Calculated properties

Formula & Symmetry & Case & Theory & Remark & Result & experiment \\
\hline
Sr$_2$CoO$_2$I$_2$ & I4/mmm & temperature: 300 & r2SCAN+U+rVV10 & without scattering by spins & lattice thermal conductivity in r2SCAN+U with dispersion forces at 300 K in the best direction 3.9 W/(m K); mean lattice thermal conductivity with one isotope of each element at 300 K by the Boltzmann equation in r2SCAN+U 2.82 W/(m K); lattice thermal conductivity along a at 300 K by the Boltzmann equation in r2SCAN+U 3.89 W/(m K); lattice thermal conductivity along b at 300 K by the Boltzmann equation in r2SCAN+U 3.89 W/(m K); lattice thermal conductivity along c at 300 K by the Boltzmann equation in r2SCAN+U 0.66 W/(m K) & - \\
chalcopyrite BeSnP$_2$ & - & temperature: 300 & r2SCAN+rVV10 & - & lattice thermal conductivity along c at 300 K by the Boltzmann equation in r2SCAN 32.59 W/(m K) & - \\
TlBi & P$\bar{6}$m2 & - & r2SCAN+rVV10 & - & density 11.11 g/cm³; energy above competing phases 25 meV/atom; cohesive energy 2.45 eV/atom; states at Fermi level 0.47 per eV per atom & - \\
AuZn$_2$ & Pnma & - & r2SCAN & - & spin polarisation of the current, negative for the minority spin 0.00 %; lowest plasma frequency of any direction 6.71 eV; highest plasma frequency of any direction 8.59 eV; resistivity times mean free path 10.1 10⁻¹⁶ Ω m²; resistivity times mean free path, along the best axis 8.7 10⁻¹⁶ Ω m²; resistivity times mean free path, along the worst axis 12.6 10⁻¹⁶ Ω m² & - \\
LiTl$_2$CrF$_6$ & P$\bar{3}$m1 & - & r2SCAN & - & volume 14 Å³/atom & - \\
Li$_2$O$_2$ & P$\bar{6}$2m & - & r2SCAN & - & volume 8 Å³/atom & Li2O2 (P63/mmc): volume 8.37 Å³/atom (diffraction) \\
RbBaInMoO$_6$ & F$\bar{4}$3m & - & r2SCANh & - & calculated band gap 3.5 eV & - \\
Zr$_2$Nb$_2$Zn & P4/mmm & - & anisotropic Eliashberg theory in r2SCAN & - & superconducting temperature by anisotropic Eliashberg theory in r2SCAN, with any correction for spin-orbit coupling 6.6 K & - \\